When tetragonal Zr2Ag (space group I4/mmm) is calculated with r2SCAN+D4, the length of lattice vector a is 3.251 angstrom and the lattice constant c is 12.019 angstrom. Experiment gives it a = 3.253 Å (C11b).
We ran HSE06+D3 on RbCu2VS4 (space group Ama2) and found that its theoretical minimum direct band gap is 2.26 eV. When RbCu2VS4 (Ama2) is measured, the band gap is 1.45 eV (optical measurement).
When skutterudite iridium triantimonide is calculated with DFT (r2SCAN), the length of lattice vector a is 9.327 angstrom. When it is measured, a = 9.253 Å (skutterudite, 298 K).
We ran HSEsol on zircon-type ZrSiO4 and found that its bulk modulus is 240 GPa. Measurements on it find a bulk modulus of 234 GPa (zircon, single crystal, 298 K, assumed K' of 4; data considered anomalous, high-pressure X-ray diffraction).
We ran vdW-DF2 on alpha-K2Hg3Sn2S8 and found that its average volume per atom is 30.6 Å³ per atom. When K2Hg3Sn2S8 (Aea2) is measured, the volume is 27.20 Å³/atom (293 K, diffraction).
We ran r2SCAN+rVV10 on B33 ZrPt and found that its length of lattice vector a is 3.422 angstrom, its length of lattice vector b is 10.366 angstrom and its lattice constant c is 4.274 angstrom.
When BaV2O5(SeO3) (space group Pnma) is calculated with r2SCANh, the theoretical minimum direct band gap is 3.04 eV. In experiments on it, the band gap is 2.13 eV (powder, UV-vis diffuse reflectance).
We ran RPBE on spinel cadmium chromium sulfide (remark: of the electrons alone, at long wavelengths) and found that its refractive index n is 3.12 and its double refraction is 0.000. As measured, it has a refractive index of 2.97 (spinel, at 1500 nm, 298 K, ellipsometry).
When hexagonal W5B21 (space group P6_3/m) is calculated with vdW-DF3-opt2, the ΔHf is -0.22 eV atom⁻¹.
We ran BEEF-vdW on diyttrium carbide electride and found that its theoretical bandgap energy is 0.00 eV. Experiment gives it a band gap of 0 eV (metallic, no gap).
When antifluorite K2O (space group Fm-3m) is calculated with BEEF-vdW, the average volume per atom is 23.4 Å³ per atom. Experiment gives it a volume of 22.22 Å³/atom (diffraction).
We ran revPBE+D3 on orthorhombic cobalt monoboride (space group Pnma) and found that its spin moment per Co atom is 0.00 μB.
When ThS (space group Fm-3m) is calculated with hybrid DFT (HSE06), the ΔHf is -2.01 eV atom⁻¹. Experimentally, it has a formation enthalpy of -395.4 kJ/mol (298.15 K).
We ran r2SCAN+D3 on tetragonal CeCu2Si2 (space group I4/mmm) and found that its stiffness matrix element C33 is 206 GPa, its stiffness matrix element C44 is 96.3 GPa and its stiffness matrix element C66 is 72.6 GPa.
When tetragonal KAg2PS4 (space group I-42m) is calculated with DFT (PBE), the length of lattice vector a is 6.617 angstrom and the lattice constant c is 8.556 angstrom. In the lab, it shows a = 6.647, c = 8.169 Å (diffraction).
We ran RPBE on NaCl-type thorium mononitride and found that its ΔHf is -1.39 eV atom⁻¹. As measured, it has a formation enthalpy of -391.2 kJ/mol (298 K).